Simulation summary

## Mg9In (space group P-6m2, hexagonal)
r2SCAN meta-GGA results
bulk modulus: 41 GPa

## ThTcGe2 (space group Pnma, orthorhombic), (210) facet
r2SCAN+rVV10 results
surface energy: 1.40 J/m²

## Be2Si2As3P (space group C2, monoclinic)
r2SCAN meta-GGA results
binding energy of a hydrogen-like donor: 59.2 meV
orbital radius of a hydrogen-like donor: 11.4 Å
static permittivity that screens a point charge: 10.4

## HoPtSb (space group F-43m), (111) surface
r2SCAN meta-GGA results
remark: may be polar
surface energy: 1.52 J/m²

## Lu2Hf2O7 (space group C2/m, monoclinic)
r2SCAN meta-GGA results
formation energy: -3.72 eV per atom

## Y3O4Br (space group Cmcm, orthorhombic)
r2SCAN meta-GGA results
bulk modulus: 112 GPa

## Y5Al2Te2 (space group Cmce)
r2SCAN+rVV10, with faces that a learned potential relaxed and DFT didn't results
formation energy of a 5 nm particle, from slabs that a learned potential relaxed and DFT didn't: -0.751 eV per atom

## ThGe2 (space group Cmmm, orthorhombic), (131) facet
r2SCAN meta-GGA results
surface energy: 1.09 J/m²

## CaCu9Si2 (space group I41/amd), (112) surface
r2SCAN meta-GGA results
surface energy: 1.52 J/m²

## hexagonal Laves phase CeOs2
r2SCAN meta-GGA results
bulk modulus: 218 GPa

## Be7Al8ReSi8N24 (space group P1, triclinic)
r2SCAN meta-GGA results
magnetic moment: 0.00 μB per atom

## ordered Hf0.875Ti0.125O2 (space group P2, monoclinic)
r2SCAN meta-GGA results
formation energy: -3.71 eV per atom

## Sr2Ca2Bi2O (space group I4/mmm, tetragonal)
r2SCAN meta-GGA results
formation energy: -1.78 eV per atom

## MgGa2SiN4 (space group Pmn21, orthorhombic)
a search for surface states (r2SCAN+rVV10) results
remark: may differ on a face or cut of like energy
computed part of the gap that surface states fill: 0.75 eV
computed reach of filled surface states into the gap: 0.32 eV
computed reach of empty surface states into the gap: 0.43 eV

## Ca7Ag16SnSe16 (space group P-3m1, trigonal)
r2SCANh results
volume: 23.2 Å³ per atom

## Pb5Bi2Se8 (space group P-3m1, trigonal), Va_Se^0, Se-rich
r2SCAN+rVV10 results
formation energy: 2.10 eV

## Cu2ZnSnSeS3 (space group P1)
HSE06 hybrid DFT results
computed band gap: 1.16 eV

## Na2BeSiO4 (space group P21/c, monoclinic)
r2SCAN meta-GGA results
formation energy: -2.68 eV per atom

## KNH2 (space group P21/m, monoclinic)
r2SCAN+rVV10 results
density: 1.81 g/cm³
energy above competing phases: -100 meV/atom
cohesive energy: 3.05 eV/atom
experimental value: density = 1.59 g/cm³

## In4GeS4 (space group Pa-3, cubic)
HSE06 hybrid DFT results
volume: 26.1 Å³ per atom
experimental value: volume = 24.75 Å³/atom (diffraction)

## Ba2FeNbO6 (space group Fm-3m, cubic)
r2SCANh results
volume: 13.2 Å³ per atom

## La4AgTe3 (space group P2/c)
r2SCAN+rVV10 results
density: 6.56 g/cm³
energy above competing phases: 39 meV/atom
cohesive energy: 4.85 eV/atom
states at Fermi level: 0.82 per eV per atom

## CoGa7Si8O28 (space group P1)
r2SCAN meta-GGA results
formation energy: -2.51 eV per atom

## Ni2GeO4 (space group Fd-3m)
HSE06 hybrid DFT results
formation energy: -1.64 eV per atom

## Sr2NbO4 (space group I4/mmm, tetragonal)
r2SCAN meta-GGA results
shear modulus: 69 GPa
Young's modulus: 178 GPa

## delafossite YCuO2 (space group R-3m)
r2SCAN meta-GGA results
depth of the self-trapped hole's level: 0.60 eV
hole self-trapping energy: 0.17 eV

## BiScO4 (space group P2/c)
r2SCAN+rVV10 results
formation energy: -2.21 eV per atom

## Sc2OsSi (space group P4/mmm), no spin
r2SCAN+rVV10 results
formation energy: -0.60 eV per atom

## Bi4RhGe5O18 (space group Pm, monoclinic)
r2SCAN meta-GGA results
magnetic moment: 0.11 μB per atom

## NaSrHfNbO6 (space group F-43m)
HSE06 hybrid DFT results
magnetic moment: 0.00 μB per atom

## TlBi16Sc15O48 (space group R3, rhombohedral)
r2SCAN meta-GGA results
volume: 13.9 Å³ per atom

## monoclinic Li2ZrO3
an optimally tuned hybrid (PBE-based) results
tuned share of exact exchange at short range: 27.0 %
spread of the Wannier function that it's tuned on: 1.05 Å²